Simulation summary

r2SCAN run on nine-layer rhombohedral BaO3Ru, +0.75% uniaxial strain along [1-100] finished: volume = 13.8 Å3/atom; vs measured: unstrained BaO3Ru (R-3m): volume = 13.78 Å³/atom (diffraction)
HSE06 run on YAlO2S (space group P4mm), -2.4% biaxial strain in the (001) plane finished: volume = 14.0 Å3/atom
PBEsol run on TaV8 (space group I4/mmm) finished: volume = 13.5 Å3/atom
rigid-ion Morse (force field) run on inverse spinel Mg2O4Ti (space group Imma) finished: volume = 11.0 Å3/atom